DFT results

Cd3MnSe4 (space group Pmm2) was studied in DFT (PBE), where its effective mass of electrons equals 0.12 m₀.
trigonal ordered Ta₀.₇₅Nb₀.₂₅Ni₂ (space group #156) was studied in LAK, where its electronic density of states near the Fermi level (within about 0.4 eV) equals 1.208 states/eV per atom.
cubic platinum silicide PtSi (space group #221) was studied in DFT (r2SCAN), where its calculated VBM–CBM gap equals 0.00 eV. Measurements on PtSi (phase not stated) find a band gap of 0 eV (metallic, no gap).
Within PET-OMAD-S (machine-learned potential), orthorhombic silver copper oxide AgCu₃O₂ (space group #64) (under biaxial strain of +1% in the (001) plane) is found to have a volume per atom of 13.8 A^3/atom.
rhombohedral Ga₄Al₃SbAs₆ (space group #160) (at a pressure of 1.5 GPa) was studied in DFT-LDA (remark: doubtful: the gap is so narrow that the bands may be crossed or inverted), where its calculated min. direct gap equals 0.115 eV.
A freestanding sheet of ordered AlSe₀.₅S₀.₅ was studied in HSE06@PBE (remark: doubtful), where its ionization energy equals 6.60 eV.
Within PBEsol+SOC, α-Ti (space group P63/mmc) is found to have an electronic density of states near the Fermi level (within about 0.2 eV) of 1.057 states/eV per atom and a Fermi velocity averaged over the Fermi surface of 2.760 10⁵ m/s.
Within PET-OMAD-S (machine-learned potential), Mg2CuZnS4 (space group P4mm) is found to have a volume per atom of 16.1 A^3/atom.
Within DFT-LDA, tetragonal ordered Sn₀.₇₅Ge₀.₂₅Se (space group #123) is found to have a calculated VBM–CBM gap of 0.00 eV.
Ti5Al2C3 (space group R-3m) (+2% biaxial strain in the (0001) plane) was studied in DFT-LDA, where its volume per atom equals 13.0 A^3/atom.
KCu3MnS4 (space group P-43m) was studied in HSEsol, where its calculated VBM–CBM gap equals 0.00 eV.
orthorhombic PbZnSSe (space group #25) was studied in DFT (PBEsol), where its theoretical density equals 6.387 g/cc, its mean nearest-neighbor separation equals 2.555 Å, its lattice parameter a equals 4.082 Å, its unit-cell parameter b equals 5.489 Å, its lattice parameter c equals 4.451 Å and its average nearest-neighbor distance at the 4-coordinate Zn site equals 2.552 Å.
Within DFT (r2SCAN), cubic ordered InSb₀.₇₅P₀.₂₅ (space group #215) is found to have an empirically predicted hardness HV of 3.636 GPa, a vL (polycrystal) of 3.836 km s⁻¹, a S-wave velocity of the polycrystalline material of 2.104 km s⁻¹ and a Debye temperature derived from elastic moduli of 218.5 K.
Sc2InBN4 (space group P4/mmm) was studied in SevenNet-0 (machine-learned potential), where its bulk modulus B equals 132 GPa.
orthorhombic magnesium lead zirconium sulfide MgPbZr₂S₆ (space group #25) was studied in HSE06@PBE, where its calculated VBM–CBM gap equals 2.54 eV.
A freestanding sheet of lithium bismuth bromide LiBiBr₄ (in-plane strain: -0.5%, biaxial) was studied in GLLB-SC (remark: doubtful), where its harmonic average of the effective mass of holes over crystal directions equals 1.075 m₀.
Within WC, Cr2ZrCN2 (space group I4mm) (-3.6% biaxial strain in the (001) plane, other dimensions held) is found to have an electronic density of states near the Fermi level (within about 0.2 eV) of 0.524 states/eV per atom, an electron spin polarization in an energy window around EF of 39.77 % and a largest single-site spin moment (m_max) of 2.397 Bohr magnetons.
monoclinic scandium gallium aluminum nitride ScGa₄Al₃N₈ (space group #6) ([100] axis strained uniaxially by -3%) was studied in DFT (r2SCAN), where its harmonic average of the effective mass of holes over crystal directions equals 0.713 m₀, its energy difference ΔE with respect to the unstrained lattice equals 8.909 meV per atom and its uniaxial stress (+ tensile, − compressive) equals -8.105 GPa.
LiCoV3O8 (space group C2/m) was studied in PBE+U, where its formation enthalpy equals -2.16 eV per atom.
Within HSE03, monoclinic Cs₂Ni₂Cl₃I₃ (space group #8) (opposite spins on successive (001) layers) is found to have a net magnetization of 0.00 μB/atom.
Within DFT (PBEsol), rhombohedral gallium sulfide Ga₂S₃ (space group #167) (under biaxial strain of +3.6% in the (0001) plane) is found to have a volume per atom of 19.0 A^3/atom. When unstrained Ga2S3 (Cc) is measured, the volume is 21.34 Å³/atom (294 K, diffraction).
Within GW (G0W0 from LDA), trigonal ordered Ga₀.₅Al₀.₅N (space group #156) is found to have a calculated min. direct gap of 4.360 eV.
Within PET-OMat-S (machine-learned potential), PbSi7C4Ge4 (space group P3m1) is found to have a volume per atom of 15.9 A^3/atom.
Within DFT (PBEsol), rhombohedral intermetallic WMo₆ (space group #148) (under biaxial strain of -2% in the (0001) plane) is found to have a calculated VBM–CBM gap of 0.00 eV.